DFT results

SevenNet-l3i5 (machine-learned potential) predicts that Pd<sub>4</sub>CoNi<sub>3</sub>Ge<sub>4</sub> (I-42m) has a shear modulus (Hill average) of 32.24 GPa, a Young's modulus (Hill average) of 90.91 GPa, a highest zone-centre vibration of the computed cell of 295.5 cm⁻¹, an energy of mixing from PdNiGe and PdCoGe in the P4/nmm structure of -11.28 meV/atom, a Poisson's ratio (Hill average) of 0.410 and a longitudinal speed of sound in a polycrystal of 4.723 km/s.
MACE-MPA-0 (machine-learned potential) gives Lu<sub>2</sub>O<sub>2</sub>Se (P6<sub>3</sub>/mmc) a shear modulus (Hill average) of 68.17 GPa, a Young's modulus (Hill average) of 172.0 GPa, an elastic constant C11 of 217.2 GPa, an elastic constant C12 of 94.47 GPa, an elastic constant C13 of 64.21 GPa and an elastic constant C33 of 207.1 GPa.
MACE-MPA-0 (machine-learned potential) gives Ti2Ni2Ga (P4/mbm) a shear modulus (Hill average) of 52.10 GPa, a Young's modulus (Hill average) of 139.3 GPa, an elastic constant C11 of 203.2 GPa, an elastic constant C12 of 111.5 GPa, an elastic constant C13 of 117.8 GPa and an elastic constant C33 of 179.1 GPa.
PET-MAD-S 1.6 (machine-learned potential) gives Al<sub>3</sub>InSbTe<sub>3</sub> (Immm) a shear modulus (Hill average) of 37.71 GPa, a Young's modulus (Hill average) of 93.34 GPa, a highest zone-centre vibration of the computed cell of 234.8 cm⁻¹, an energy of mixing from In4SbTe3 and Al4SbTe3 in the I4/mmm structure of 22.55 meV/atom, a Poisson's ratio (Hill average) of 0.237 and a longitudinal speed of sound in a polycrystal of 4.378 km/s.
MACE-MPA-0 (machine-learned potential) predicts that KTlInTiCl<sub>6</sub> (R3) has a shear modulus (Hill average) of 5.26 GPa, a Young's modulus (Hill average) of 14.39 GPa, a highest zone-centre vibration of the computed cell of 248.7 cm⁻¹, an energy of mixing from Tl2InTiCl6 and K2InTiCl6 in the R-3 structure of 0.999 meV/atom, a Poisson's ratio (Hill average) of 0.368 and a longitudinal speed of sound in a polycrystal of 2.755 km/s.
PET-MAD-S 1.6 (machine-learned potential) gives Sc<sub>6</sub>Rh<sub>5</sub>Ge (Immm) a shear modulus (Hill average) of 50.85 GPa, a Young's modulus (Hill average) of 135.0 GPa, a Poisson's ratio (Hill average) of 0.327, a longitudinal speed of sound in a polycrystal of 5.309 km/s, a transverse speed of sound in a polycrystal of 2.690 km/s and an elastic Debye temperature of 350.0 K.
PET-OMat-S (machine-learned potential) predicts that ordered Mg<sub>2</sub>In<sub>2.5</sub>Ga<sub>0.5</sub> (P4/mmm) has a shear modulus (Hill average) of 4.78 GPa, a Young's modulus (Hill average) of 13.75 GPa, an elastic constant C11 of 49.03 GPa, an elastic constant C12 of 29.83 GPa, an elastic constant C13 of 34.13 GPa and an elastic constant C33 of 46.29 GPa.
DFT (LDA) gives SrCaNH (Imma) a shear modulus (Hill average) of 43.34 GPa, a Young's modulus (Hill average) of 104.3 GPa, a Poisson's ratio (Hill average) of 0.203, a longitudinal speed of sound in a polycrystal of 5.735 km/s, a transverse speed of sound in a polycrystal of 3.502 km/s and an elastic Debye temperature of 449.9 K.
DFT (r2SCAN) predicts that Nb<sub>2</sub>O<sub>5</sub> (C2/m) has a shear modulus (Hill average) of 24.84 GPa, a Young's modulus (Hill average) of 65.90 GPa, a Poisson's ratio (Hill average) of 0.326, a longitudinal speed of sound in a polycrystal of 5.130 km/s, a transverse speed of sound in a polycrystal of 2.605 km/s and an elastic Debye temperature of 336.6 K. In experiments on Nb2O5 (P2/m), the shear modulus is 58.5 GPa (polycrystal, 295 K, sonic resonance) and the Poisson's ratio is 0.32 (polycrystal, 295 K, sonic resonance). In experiments on Nb2O5 (phase not stated), the Young's modulus is 180 GPa (298 K).
PET-MAD-S 1.6 (machine-learned potential) predicts that CsBeF<sub>3</sub> (P2<sub>1</sub>2<sub>1</sub>2<sub>1</sub>) (remark: doubtful) has a shear modulus (Hill average) of 8.70 GPa, a Young's modulus (Hill average) of 22.92 GPa, a Poisson's ratio (Hill average) of 0.316, a longitudinal speed of sound in a polycrystal of 2.977 km/s, a transverse speed of sound in a polycrystal of 1.543 km/s and an elastic Debye temperature of 195.9 K.
Stillinger-Weber (force field) predicts that Cd<sub>4</sub>TeSe<sub>2</sub>S (Cm) has a shear modulus (Hill average) of 29.36 GPa, a Young's modulus (Hill average) of 74.15 GPa, a highest zone-centre vibration of the computed cell of 341.5 cm⁻¹, an energy of mixing from Cd2SeS and Cd2TeSe in the Pmc21 structure of 15.97 meV/atom, a Poisson's ratio (Hill average) of 0.263 and a longitudinal speed of sound in a polycrystal of 4.036 km/s.
SevenNet-0 (machine-learned potential) gives TaMo<sub>7</sub>W (Imm2) a shear modulus (Hill average) of 30.33 GPa, a Young's modulus (Hill average) of 87.35 GPa, a highest zone-centre vibration of the computed cell of 195.9 cm⁻¹, an energy of mixing from TaW8 and TaMo8 in the I4/mmm structure of -5.735 meV/atom, a Poisson's ratio (Hill average) of 0.440 and a longitudinal speed of sound in a polycrystal of 4.894 km/s.
PET-OMat-S (machine-learned potential) gives Fe3NiN (Pm-3m) a shear modulus (Hill average) of 42.40 GPa, a Young's modulus (Hill average) of 114.6 GPa, an elastic constant C11 of 215.7 GPa, an elastic constant C12 of 85.28 GPa, an elastic constant C44 of 31.56 GPa and a Poisson's ratio (Hill average) of 0.352.
PET-OMat-S (machine-learned potential) gives Nb6Mo5Rh (Immm) a shear modulus (Hill average) of 74.33 GPa, a Young's modulus (Hill average) of 199.7 GPa, a Poisson's ratio (Hill average) of 0.344, a longitudinal speed of sound in a polycrystal of 5.768 km/s, a transverse speed of sound in a polycrystal of 2.815 km/s and an elastic Debye temperature of 367.5 K.
SevenNet-l3i5 (machine-learned potential) gives MnVSb2O8 (Cmmm) a shear modulus (Hill average) of 70.22 GPa, a Young's modulus (Hill average) of 184.6 GPa, a Poisson's ratio (Hill average) of 0.314, a longitudinal speed of sound in a polycrystal of 6.768 km/s, a transverse speed of sound in a polycrystal of 3.524 km/s and an elastic Debye temperature of 517.4 K.
rigid-ion Morse (force field) predicts that Sr<sub>2</sub>Zn<sub>3</sub>O<sub>5</sub> (Immm) has a shear modulus (Hill average) of 57.80 GPa, a Young's modulus (Hill average) of 148.1 GPa, a Poisson's ratio (Hill average) of 0.281, a longitudinal speed of sound in a polycrystal of 5.690 km/s, a transverse speed of sound in a polycrystal of 3.140 km/s and an elastic Debye temperature of 445.5 K.
PET-OMat-S (machine-learned potential) predicts that BeCd<sub>2</sub>ZnS<sub>4</sub> (R3m) has a shear modulus (Hill average) of 22.94 GPa, a Young's modulus (Hill average) of 61.21 GPa, an elastic constant C11 of 86.72 GPa, an elastic constant C12 of 44.16 GPa, an elastic constant C13 of 41.87 GPa and an elastic constant C33 of 133.5 GPa.
SevenNet-l3i5 (machine-learned potential) gives K<sub>2</sub>MgSnTe<sub>4</sub> (I-42m) a shear modulus (Hill average) of 6.95 GPa, a Young's modulus (Hill average) of 18.36 GPa, an elastic constant C11 of 25.83 GPa, an elastic constant C12 of 12.49 GPa, an elastic constant C13 of 9.63 GPa and an elastic constant C33 of 41.27 GPa.
MACE-MPA-0 (machine-learned potential) predicts that Co<sub>2</sub>PtAl<sub>3</sub> (P4/mmm) (remark: doubtful: it relaxed to a cell whose proportions differ from the given one's by over 8%) has a shear modulus (Hill average) of 71.16 GPa, a Young's modulus (Hill average) of 190.2 GPa, an elastic constant C11 of 261.1 GPa, an elastic constant C12 of 147.4 GPa, an elastic constant C13 of 175.4 GPa and an elastic constant C33 of 225.9 GPa.
EAM (force field) gives CoNi<sub>5</sub>Cu<sub>10</sub> (Cmmm) a shear modulus (Hill average) of 66.63 GPa, a Young's modulus (Hill average) of 170.5 GPa, a highest zone-centre vibration of the computed cell of 295.8 cm⁻¹, an energy of mixing from Ni3Cu5 and Co3Cu5 in the Fmmm structure of 0.229 meV/atom, a Poisson's ratio (Hill average) of 0.279 and a longitudinal speed of sound in a polycrystal of 4.937 km/s.
PET-OMAD-S (machine-learned potential) predicts that Sc7TiMo2Al6 (C2) has a shear modulus (Hill average) of 42.90 GPa, a Young's modulus (Hill average) of 110.5 GPa, a highest zone-centre vibration of the computed cell of 337.9 cm⁻¹, an energy of mixing from Sc4MoAl3 and Ti4MoAl3 in the I4/mmm structure of -1.801 meV/atom, a Poisson's ratio (Hill average) of 0.288 and a longitudinal speed of sound in a polycrystal of 5.936 km/s.
PET-OMat-S (machine-learned potential) predicts that Sc<sub>2</sub>Co<sub>3</sub>Ga (P6<sub>3</sub>/mmc) has a shear modulus (Hill average) of 42.27 GPa, a Young's modulus (Hill average) of 114.0 GPa, an elastic constant C11 of 203.1 GPa, an elastic constant C12 of 91.88 GPa, an elastic constant C13 of 90.53 GPa and an elastic constant C33 of 179.1 GPa.
PET-OMat-S (machine-learned potential) predicts that Hf2Ta3V2C7 (R3m) has a shear modulus (Hill average) of 185.1 GPa, a Young's modulus (Hill average) of 452.8 GPa, an elastic constant C11 of 507.6 GPa, an elastic constant C12 of 145.4 GPa, an elastic constant C13 of 166.6 GPa and an elastic constant C33 of 482.5 GPa.
EAM (force field) gives Fe3PdNi6 (P21/m) a shear modulus (Hill average) of 49.51 GPa, a Young's modulus (Hill average) of 132.7 GPa, a Poisson's ratio (Hill average) of 0.340, a longitudinal speed of sound in a polycrystal of 4.789 km/s, a transverse speed of sound in a polycrystal of 2.357 km/s and an elastic Debye temperature of 347.4 K.
GFN1-xTB (tight binding) predicts that Sn<sub>4</sub>Si<sub>3</sub>Ge<sub>5</sub> (Cm) has a shear modulus (Hill average) of 26.61 GPa, a Young's modulus (Hill average) of 70.73 GPa, a Poisson's ratio (Hill average) of 0.329 and a Vickers hardness (empirical estimate) of 4.018 GPa.
SevenNet-0 (machine-learned potential) predicts that AuAg<sub>4</sub>In (Cmmm) has a shear modulus (Hill average) of 10.88 GPa, a Young's modulus (Hill average) of 31.42 GPa, a Poisson's ratio (Hill average) of 0.444, a longitudinal speed of sound in a polycrystal of 3.128 km/s, a transverse speed of sound in a polycrystal of 0.994 km/s and an elastic Debye temperature of 127.0 K.
PET-OMat-S (machine-learned potential) gives Pd5Pt3Te12 (Pm) a shear modulus (Hill average) of 20.04 GPa, a Young's modulus (Hill average) of 53.15 GPa, a highest zone-centre vibration of the computed cell of 184.1 cm⁻¹, an energy of mixing from Pt2Te3 and Pd2Te3 in the R-3m structure of 14.01 meV/atom, a Poisson's ratio (Hill average) of 0.326 and a longitudinal speed of sound in a polycrystal of 2.955 km/s.
SevenNet-0 (machine-learned potential) predicts that VCr<sub>2</sub>CoRh<sub>4</sub> (I4/mmm) has a shear modulus (Hill average) of 45.78 GPa, a Young's modulus (Hill average) of 128.2 GPa, an elastic constant C11 of 314.6 GPa, an elastic constant C12 of 105.5 GPa, an elastic constant C13 of 212.4 GPa and an elastic constant C33 of 280.9 GPa.
SevenNet-l3i5 (machine-learned potential) gives PtAgGa<sub>2</sub> (Pmc2<sub>1</sub>) a shear modulus (Hill average) of 20.03 GPa, a Young's modulus (Hill average) of 55.91 GPa, a highest zone-centre vibration of the computed cell of 210.4 cm⁻¹, a Poisson's ratio (Hill average) of 0.396, a longitudinal speed of sound in a polycrystal of 3.354 km/s and a transverse speed of sound in a polycrystal of 1.392 km/s.
PET-OMat-S (machine-learned potential) gives Ba<sub>4</sub>Pb<sub>2</sub>Bi<sub>5</sub> (P2/m) a shear modulus (Hill average) of 11.52 GPa, a Young's modulus (Hill average) of 30.45 GPa, a highest zone-centre vibration of the computed cell of 104.8 cm⁻¹, a Poisson's ratio (Hill average) of 0.321, a longitudinal speed of sound in a polycrystal of 2.404 km/s and a transverse speed of sound in a polycrystal of 1.233 km/s.
EAM (force field) predicts that FeCo<sub>5</sub>Ni<sub>6</sub> (Immm) has a shear modulus (Hill average) of 70.62 GPa, a Young's modulus (Hill average) of 186.7 GPa, a highest zone-centre vibration of the computed cell of 316.5 cm⁻¹, a Poisson's ratio (Hill average) of 0.322, a longitudinal speed of sound in a polycrystal of 5.524 km/s and a transverse speed of sound in a polycrystal of 2.833 km/s.
PET-OMat-S (machine-learned potential) predicts that Hf<sub>3</sub>Rh<sub>2</sub>Co (P4/mmm) has a shear modulus (Hill average) of 49.65 GPa, a Young's modulus (Hill average) of 135.7 GPa, an elastic constant C11 of 221.3 GPa, an elastic constant C12 of 138.9 GPa, an elastic constant C13 of 137.9 GPa and an elastic constant C33 of 258.0 GPa.